Calculated properties

1. BiTeF in P63mc, +1% biaxial strain in the (0001) plane: DFT (PBEsol) (remark: without LO-TO splitting) highest optical phonon frequency at Γ 206 1/cm
2. Sc2RuIn in P4/mmm, at 3 GPa: DFT (r2SCAN) (remark: without LO-TO splitting) highest optical phonon frequency at Γ 308 1/cm
3. cristobalite-type AlPO₄ in No. 82: DFT (r2SCAN) (remark: without LO-TO splitting) highest optical phonon frequency at Γ 1124 1/cm
4. hexagonal Mg₃Pt₂ZnGa₃ in No. 189: PET-MAD-S 1.6 (machine-learned potential) (remark: without LO-TO splitting) highest optical phonon frequency at Γ 268 1/cm
5. B19 WIr in Pmma, -0.75% biaxial strain in the (100) plane: PET-OMat-S (machine-learned potential) (remark: without LO-TO splitting) highest optical phonon frequency at Γ 185 1/cm
6. rhombohedral MgZn₄Se₂Te₃ in No. 160: DFT (r2SCAN) (remark: without LO-TO splitting) highest optical phonon frequency at Γ 304 1/cm
7. trigonal WSSe in No. 156: rVV10 (remark: without LO-TO splitting) highest optical phonon frequency at Γ 405 1/cm [measured: WSSe (P3m1): highest zone-centre phonon 422 cm⁻¹ (film, 1 layer, 10 K, Raman)]
8. orthorhombic Rb₂AuF in No. 63: CAM-B3LYP (remark: without LO-TO splitting) highest optical phonon frequency at Γ 239 1/cm
9. orthorhombic GaAlAsSb in No. 26, ε_biax = +1% in the (100) plane: PBEsol+D3(BJ) (remark: without LO-TO splitting) highest optical phonon frequency at Γ 354 1/cm
10. Al2PBi in Pmc21: PET-OMAD-S (machine-learned potential) (remark: without LO-TO splitting) highest optical phonon frequency at Γ 415 1/cm
11. hexagonal H₄NF in No. 186, 3 GPa: DFT (PBEsol) (remark: without LO-TO splitting) highest optical phonon frequency at Γ 3104 1/cm [measured: H4NF (P63mc) at ambient pressure: highest zone-centre phonon 2876 cm⁻¹ (powder, Raman spectroscopy)]
12. tetragonal Ti₄ZrN₄ in No. 87, ε_biax = -4.5% in the (001) plane: DFT (PBEsol) (remark: without LO-TO splitting) highest optical phonon frequency at Γ 713 1/cm